Simulation summary

K2SnO6H6 (R32) / r2SCAN+rVV10 / calculated lowest direct bandgap 4.66 eV
NaKRbSb (P63mc) / HSEsol / calculated lowest direct bandgap 0.89 eV / density 2.91 g/cc / E_hull (compound itself excluded from the hull) 4 meV per atom
HgCaF4 (I41/amd) / HSE06 hybrid DFT / calculated lowest direct bandgap 4.48 eV
Li2S (P-62m) / HSE06 hybrid DFT / calculated lowest direct bandgap 4.57 eV / density 1.81 g/cc / E_hull (compound itself excluded from the hull) 71 meV per atom; vs measured: Li2S (Fm-3m): density 1.66 g/cm³ (given as specific gravity)
CdBe4MgAs4 (P-3m1) / HSE06 hybrid DFT / calculated lowest direct bandgap 2.18 eV / density 4.81 g/cc
Th2NF5 (I41/amd) / HSE06 hybrid DFT / calculated lowest direct bandgap 5.18 eV
SnLi4S4 (I222) / DFT (PBEsol) / calculated lowest direct bandgap 2.46 eV; vs measured: SnLi4S4 (orthorhombic, Pnma): band gap 3.54 eV
YBi3Fe4O12 (Pm) / r2SCAN+U / calculated lowest direct bandgap 2.38 eV
Ba2LuO3F (Pnma) / HSEsol / calculated lowest direct bandgap 4.90 eV / density 6.99 g/cc / E_hull (compound itself excluded from the hull) 10 meV per atom
CsCo2F7 (P2/c) / r2SCAN+U / calculated lowest direct bandgap 2.49 eV
Ge3O4F4 (P2/m) / r2SCAN+rVV10 / calculated lowest direct bandgap 3.40 eV
CrFe2O3F3 (R-3) / r2SCAN+U / calculated lowest direct bandgap 2.02 eV
Nb2Hf4O13 (P1) / HSE06 hybrid DFT / calculated lowest direct bandgap 3.87 eV
CsRbO (P21/m) / HSE06 hybrid DFT / calculated lowest direct bandgap 2.77 eV
PdDy2BaO5 (P4/mbm) / HSE06 hybrid DFT (remark: 4f levels left out) / calculated lowest direct bandgap 4.15 eV
AgIrP2O8 (P-1) / HSE06 hybrid DFT / calculated lowest direct bandgap 1.31 eV / density 5.51 g/cc
In2Te3 (C2/m) / HSE06 hybrid DFT / calculated lowest direct bandgap 1.30 eV; vs measured: In2Te3 (F-43m): smallest direct gap 1.14 eV (298 K)
KHSO4 (P1) / r2SCAN meta-GGA / calculated lowest direct bandgap 6.42 eV
Zn3Li2NaP3 (P3m1), treated as non-magnetic / r2SCAN+rVV10 / calculated lowest direct bandgap 1.29 eV
Sc3MgNaF12 (P3) / r2SCAN meta-GGA / calculated lowest direct bandgap 6.83 eV
Al2SrS4 (Cccm) / HSE06 hybrid DFT / calculated lowest direct bandgap 5.02 eV
Rb2NaScSb2 (P-4m2) / HSE06 hybrid DFT / calculated lowest direct bandgap 2.06 eV
TiSnB2O6 (R-3) / HSE06 hybrid DFT / calculated lowest direct bandgap 3.23 eV
AuCsI2 (I-42m) / HSE06 hybrid DFT / calculated lowest direct bandgap 3.65 eV
CuAs2Cl (P21/m) / HSE06 hybrid DFT / calculated lowest direct bandgap 1.24 eV
AuKBr4 (P21/c) / r2SCAN meta-GGA / calculated lowest direct bandgap 1.69 eV
TlLuF4 (Cmcm) / HSE06 hybrid DFT / calculated lowest direct bandgap 6.03 eV / calculated energy gap including spin-orbit interaction 5.62 eV / density 6.18 g/cc / E_hull (compound itself excluded from the hull) 1 meV per atom
Pd3Se5Cl (P-1) / HSE06 hybrid DFT / calculated lowest direct bandgap 1.53 eV
Au2Cs2Se3 (C2/c) / HSE06 hybrid DFT / calculated lowest direct bandgap 2.14 eV
ScLiBr4 (Pmc21) / r2SCAN+rVV10 / calculated lowest direct bandgap 2.66 eV
ZnMoO4 (P63mc) / HSE06 hybrid DFT / calculated lowest direct bandgap 6.05 eV; vs measured: ZnMoO4 (P2/c): band gap 3.17 eV (powder, diffuse reflectance)
InTlS2-III / HSEsol / calculated lowest direct bandgap 1.93 eV / density 6.85 g/cc / E_hull (compound itself excluded from the hull) -19 meV per atom; vs measured: InTlS2 (monoclinic layered, C2/c): smallest direct gap 2.28 eV (300 K, optical measurements)